Simulation summary

When Y6AgIn5 [Cmmm] (+1.6% uniaxial strain along [001]) is calculated with GGA-PBEsol, the mean atomic volume is 25.2 Å^3/atom.
We ran GGA-PBEsol on tetragonal AlFeSrSe₄ [P4/nbm, No. 125] and found that its mean atomic volume is 25.5 Å^3/atom.
We ran r²SCAN on Sc2Ga4AlInO12 [C2] (+1% uniaxial strain along [100]) and found that its mean atomic volume is 11.5 Å^3/atom.
We ran GGA-PBEsol on monoclinic NiCuCo₈Ir₂ [C2, No. 5] and found that its mean atomic volume is 11.2 Å^3/atom.
We ran r²SCAN on orthorhombic CoAu₂GeS₄ [Pmn2₁, No. 31] (AFM stacking of FM (001) layers) and found that its mean atomic volume is 21.0 Å^3/atom.
We ran PET-OMAD-S (machine-learned potential) on rhombohedral Cu₆Ta₇ [R3̄m, No. 166] and found that its mean atomic volume is 14.6 Å^3/atom.
We ran HSE on monoclinic Al₂GaIn₃Sb₆ [Cm, No. 8] (Cm ordered phase, 67% dissimilar pairs) and found that its mean atomic volume is 32.0 Å^3/atom.
When PtN2 [Pa-3] is calculated with r2SCAN+D3(BJ)+SOC, the mean atomic volume is 9.2 Å^3/atom.
We ran r²SCAN on WMo3N4 [C2/m] (+2% uniaxial strain along [001]) and found that its mean atomic volume is 10.2 Å^3/atom.
We ran PET-OMat-S (machine-learned potential) on tetragonal In₂SiSTe₂ [I4mm, No. 107] and found that its mean atomic volume is 28.7 Å^3/atom.
We ran GGA-PBEsol on monoclinic Pb₃Sn₃STe₅ [Cm, No. 8] ((001) in-plane biaxial strain of -1.6%) and found that its mean atomic volume is 30.2 Å^3/atom.
We ran r²SCAN on tetragonal PdCo₂Fe₄Mn [P4₂/mmc, No. 131] and found that its mean atomic volume is 12.4 Å^3/atom.
When tetragonal C₅H₁₂O₄ [I4̄, No. 82] (P = 8 GPa) is calculated with rVV10, the mean atomic volume is 6.1 Å^3/atom. Experimentally, C5H12O4 (I-4) at ambient pressure has a volume of 7.49 Å³/atom (15 K, diffraction).
When tetragonal Co₅VNb₄ [P4/mmm, No. 123] is calculated with MACE-MPA-0 (machine-learned potential), the mean atomic volume is 13.8 Å^3/atom.
When hexagonal Bi₂NiPdLa₂ [P6̄m2, No. 187] is calculated with TM, the mean atomic volume is 25.1 Å^3/atom.
We ran SevenNet-0 (machine-learned potential) on L12 Pt₃Fe [Pm3̄m, No. 221] ((001) in-plane biaxial strain of -1.6%) (remark: not the ground state) and found that its mean atomic volume is 14.5 Å^3/atom. In the lab, unstrained Pt3Fe (Pm-3m) shows a volume of 14.42 Å³/atom (diffraction).
We ran DFT-LDA on GaVSe4 [Pnc2] and found that its mean atomic volume is 19.9 Å^3/atom.
We ran GGA-PBEsol on tetragonal Al₄FeMn₃ [P4/mmm, No. 123] (-1.5% uniaxial deformation along [001]) and found that its mean atomic volume is 12.2 Å^3/atom.
When trigonal Rb₂Sn₂PBi [P3m1, No. 156] is calculated with GGA-PBEsol, the mean atomic volume is 35.1 Å^3/atom.
When tetragonal Ru₂NpGe₂ [I4/mmm, No. 139] is calculated with r²SCAN, the mean atomic volume is 17.9 Å^3/atom.
We ran rSCAN on tetragonal AlCu₂Nb [P4/mmm, No. 123] and found that its mean atomic volume is 13.8 Å^3/atom.
When orthorhombic Ga₄Ni₃CoIr₄Fe₂Ti₂ [Fmm2, No. 42] is calculated with GGA-PBEsol, the mean atomic volume is 12.8 Å^3/atom.
We ran GGA-PBEsol on tetragonal Pt₃RuHf₂Si₄ [P4̄m2, No. 115] (P = 15 GPa) and found that its mean atomic volume is 14.7 Å^3/atom.
We ran HSE on tetragonal SrCu₂GeS₄ [I4̄2m, No. 121] and found that its mean atomic volume is 20.6 Å^3/atom. When SrCu2GeS4 (P32) is measured, the volume is 20.81 Å³/atom (diffraction).
We ran rev-vdW-DF2 on TiMoReSe6 [Cm] and found that its mean atomic volume is 20.6 Å^3/atom.
When trigonal Pt₂TiS₂Se₄ [P3m1, No. 156] is calculated with rVV10, the mean atomic volume is 21.3 Å^3/atom.
When tetragonal Cu₂Pt₃Mo [P4/mmm, No. 123] ((001) in-plane biaxial strain of -0.5%) is calculated with r2SCAN-L, the mean atomic volume is 14.3 Å^3/atom.
We ran GGA-PBEsol on monoclinic Al₄W₂NbTa₂ [C2/m, No. 12] and found that its mean atomic volume is 16.0 Å^3/atom.
When trigonal PtSnHfTe₆ [P3m1, No. 156] is calculated with vdW-DF3-opt2, the mean atomic volume is 29.3 Å^3/atom.
We ran r²SCAN on rhombohedral Pd₃Te₈ [R3̄, No. 148] (+1.6% uniaxial deformation along [0001]) and found that its mean atomic volume is 25.7 Å^3/atom.
We ran rigid-ion Morse (force field) on orthorhombic TiSiO₄ [Pmmm, No. 47] and found that its mean atomic volume is 9.4 Å^3/atom.
When CdGaSbS [R3m] (+1.5% biaxial strain in the (11-20) plane) is calculated with SevenNet-l3i5+D3(BJ) (machine-learned potential), the mean atomic volume is 27.2 Å^3/atom.